Simulation summary

Rb2NaGaI4 [P2/m, No. 10]
functional: r2SCAN+SOC
formation enthalpy: -1.4 eV per atom

SrCaSSe [R3m]
functional: PBEsol
formation enthalpy: -2.1 eV per atom

Al2NP [Pmc21, No. 26]
functional: mBJ
calculated band-gap energy: 1.4 eV

Cs2ZrBr6 [P-3m1, No. 164]
functional: r2SCAN
formation enthalpy: -2.0 eV per atom
experimental value: Cs2ZrBr6 (Fm-3m): formation enthalpy = -1665 kJ/mol (298 K)

In3Al3PAs5 [P3m1, No. 156]
functional: r2SCAN
mh* (harmonic average over directions): 0.230 m₀

FrNiH [Cmcm, No. 63]
functional: PBEsol
formation enthalpy: 0.1 eV per atom

Mg3TaN3 [Cmcm, No. 63]
functional: SG4
remark: doubtful: it includes the strain energy of another functional's geometry
formation enthalpy: -0.8 eV per atom

chalcopyrite-type ZnSnSb2, -3% axial strain along [110] at fixed cross-section
functional: r2SCAN
remark: doubtful: the gap is so narrow that the bands may be crossed or inverted
calculated min. direct gap: 0.143 eV
experimental value: unstrained ZnSnSb2 (chalcopyrite, I-42d): band gap = 0.4 eV

CaLi2AlS4 [I-42m, No. 121]
functional: MS2
remark: doubtful: it includes the strain energy of another functional's geometry
formation enthalpy: -1.4 eV per atom

ScRuNiIn [F-43m, No. 216]
functional: r2SCAN
formation enthalpy: -0.4 eV per atom

ordered Ga0.5Al0.5N [R-3m, No. 166]
functional: PBEsol
calculated band-gap energy: 2.3 eV

Mn2FeCo [Pmm2, No. 25], 4 GPa
functional: PBEsol
remark: without LO-TO splitting
maximum zone-center phonon frequency (no LO-TO splitting): 333 cm⁻¹

FrRbK2OCl2 [I4mm, No. 107]
functional: PBEsol
elastic modulus C33: 27.71 GPa
elastic modulus C44: 2.94 GPa
isotropic Poisson ratio (VRH): 0.311
polycrystalline longitudinal elastic wave velocity vl: 2.696 km s⁻¹
polycrystalline shear wave velocity: 1.411 km s⁻¹
elastic-constant Debye temperature TD: 148.1 K

NaZn2AlS4 [I-42m, No. 121]
functional: MACE-MPA-0 (machine-learned potential)
bulk modulus B: 57 GPa

NiCo2Al3 [P4/mmm, No. 123]
functional: HSE06
electronic density of states near the Fermi level (within about 0.2 eV): 0.217 states/eV per atom

NiAs-type AlP
functional: GFN1-xTB (tight binding)
cell volume per atom: 18 A^3/atom

CsNa2LaI6 [R3, No. 146]
functional: PBEsol
calculated band-gap energy: 3.1 eV

tetragonal Cu3AsS4, +2% uniaxial strain parallel to [100]
functional: HSE06
remark: doubtful
calculated band-gap energy: 1.2 eV
experimental value: unstrained Cu3AsS4 (I-42m): band gap = 1.2 eV

Li2CN2 [R-3m]
functional: MACE-MPA-0 (machine-learned potential)
cell volume per atom: 11 A^3/atom
experimental value: Li2CN2 (I4/mmm): volume = 11.78 Å³/atom (diffraction)

Al2Se5 [I4/m], -0.5% biaxial strain in the (001) plane
functional: PBEsol+D3(BJ)-ATM
static dielectric constant κ: 20

delafossite CuAlO2 [R-3m, No. 166], +1% uniaxial strain parallel to [0001]
functional: AM05
calculated band-gap energy: 1.8 eV

TaMoSi [Fmmm]
functional: PBEsol
electronic density of states near the Fermi level (within about 0.2 eV): 0.795 states/eV per atom
GH: 114.7 GPa
E_VRH: 296.9 GPa
unscreened plasma energy averaged over polarisation directions: 4.031 eV
direction-averaged ρλ: 10.43 10⁻¹⁶ Ω m²
isotropic Poisson ratio (VRH): 0.294

W3Cu [Immm, No. 71]
functional: r2SCAN+rVV10
electronic density of states near the Fermi level (within about 0.2 eV): 0.652 states/eV per atom
average electron speed at the Fermi level: 4.054 10⁵ m/s

BeZnSn2As4 [I-42m, No. 121]
functional: PET-OMAD-S (machine-learned potential)
cell volume per atom: 23 A^3/atom

Zn2TeSe [Cm]
functional: r2SCAN
bulk modulus B: 24 GPa

Au2AgZn [P4/mmm, No. 123], 16 GPa
functional: PET-OMAD-S (machine-learned potential)
cell volume per atom: 15 A^3/atom

FeRh2In [R-3m, No. 166]
functional: r2SCAN+rVV10
remark: not the ground state
cell volume per atom: 15 A^3/atom

SrRuIrO6 [P312, No. 149]
functional: WC
electronic density of states near the Fermi level (within about 0.2 eV): 0.516 states/eV per atom
DOS spin polarization near EF: 35.60 %
largest single-site spin moment (m_max): 0.732 μ_B

ordered Ge0.25Si0.75 [P-6m2, No. 187], (0001) biaxial strain, ε∥ = -3%, ε⊥ = 0
functional: Tersoff (force field)
strain energy: 28.48 meV per atom
avg. in-plane stress (+ = tension): -7.831 GPa

PrFeSi [P4/nmm, No. 129]
functional: PBEsol+SOC
electronic density of states near the Fermi level (within about 0.2 eV): 2.366 states/eV per atom
largest single-site spin moment (m_max): 1.814 μ_B
largest orbital moment magnitude on any atom: 1.195 μ_B

Sr4SbTe2Cl [I4/mmm, No. 139]
functional: SevenNet-0+D3(BJ) (machine-learned potential)
bulk modulus B: 34 GPa

BaCaNi2Ru2Ge4 [C222, No. 21]
functional: LDA
formation enthalpy: -0.5 eV per atom